First-principles data

| crystal | symmetry | case | theory | remark | result | measured |
|---|---|---|---|---|---|---|
| FrNa2Ag3Sb2 | R-3m | - | PBEsol | - | bulk modulus B 14 GPa | - |
| C18Cl12 | C2/c | - | r2SCAN | - | calculated band gap 2.11 eV | - |
| Y2Sc2BiSe3 | Cmmm | - | PBEsol | - | Debye temperature derived from elastic moduli 288.5 K | - |
| C2H9N4O4As | Cc | - | r²SCAN+D3(BJ) | without LO-TO splitting | top zone-centre optical mode 3561 cm^-1 | - |
| KTlGe2H6 | Pm | - | r²SCAN+rVV10 | - | volume 16.3 Å3/atom | - |
| Hg3HfSe2Br6 | P2_1/c | - | PBEsol | - | volume 29.7 Å3/atom | - |
| SrCa4Mg | P4/mmm | - | LDA+U | - | D(E) averaged from about 0.2 eV below to about 0.2 eV above EF 1.159 states/eV per atom | - |
| Ga4Al4TeSe7 | P3m1 | -0.75% biaxial strain in the (0001) plane | rev-vdW-DF2 | - | CBM effective mass 0.52 m_e | - |
| V3GaC | Pm-3m | - | r²SCAN+SOC | - | calculated band gap 0.00 eV | - |
| V5Pd | C2/m | -2.25% biaxial strain in the (001) plane | r2SCAN | - | a-axis lattice constant 9.211 Å; unit-cell edge length b 2.974 Å; cell length c 6.031 Å; mass per unit volume 7.614 g/cm^3; avg. NN distance rNN 2.528 Å; smallest first-neighbour distance of palladium 2.625 Å | - |
| MgZn3Se4 | P-43m | - | r2SCAN | - | c44 35.41 GPa; Poisson's ratio νH in the Hill approximation 0.315; vL (polycrystal) 4.486 km s⁻¹; polycrystalline transverse sound velocity 2.331 km s⁻¹; Debye temperature derived from elastic moduli 270.8 K | - |
| chalcopyrite CdSnAs2 | I-42d | +1.5% biaxial strain in the (001) plane | TPSS | - | calculated band gap 0.00 eV | unstrained CdSnAs2 (chalcopyrite, I-42d): band gap = 0.26 eV (298 K) |
| Y5PAs4 | Immm | - | MS-PBEl | - | D(E) averaged from about 0.2 eV below to about 0.2 eV above EF 0.088 states/eV per atom | - |
| CsZnP | P-6m2 | -1.6% uniaxial strain along [1-100] | HSE06 | - | volume 28.4 Å3/atom | - |
| Y5CoHg4 | P4/mmm | at 1 GPa | r2SCAN | - | D(E) averaged from about 0.2 eV below to about 0.2 eV above EF 0.641 states/eV per atom; spin polarization ratio near the Fermi energy 1.75 %; highest spin magnetic moment among all atomic sites 1.616 Bohr magnetons | - |
| Ag2HgSiS3Te | Cm | +2% biaxial strain in the (010) plane, other dimensions held | PBEsol | - | strain energy 7.162 meV/atom; mean biaxial stress (tension positive) 2.412 GPa | - |
| Cs2InSb | P2_1/m | - | mTASK | - | calculated minimum direct energy gap 1.600 eV | - |
| Hf2MoSnTe6S2 | P2/m | - | r²SCAN+rVV10 | - | enthalpy of formation -0.69 eV/atom | - |
| TiAu4 | I4/m | -2% biaxial strain in the (001) plane | EAM (force field) | - | strain energy 3.427 meV/atom; mean biaxial stress (tension positive) -1.717 GPa | - |
| SrRhCuGe2 | I-4m2 | - | r2SCAN | - | volume 18.9 Å3/atom | - |
| MgLi2SnS4 | P-42m | - | LDA | - | hole effective mass mh* harmonically averaged over directions 0.696 m_e | - |
| TiZrO4 | C2/m | - | HSE06 | - | calculated minimum direct energy gap 4.977 eV; median photon energy of the optical transitions 8.813 eV | TiZrO4 (alloy, Pbcn): band gap = 3.65 eV (diffuse reflectance at room temperature) |
| In2GaSe2S | P3m1 | at 1 GPa | r²SCAN+D3(BJ) | - | CBM effective mass 0.13 m_e | - |
| In5N2As2Sb | R3m | -2% uniaxial strain along [0001] | HSE06 | - | calculated band gap 0.00 eV | - |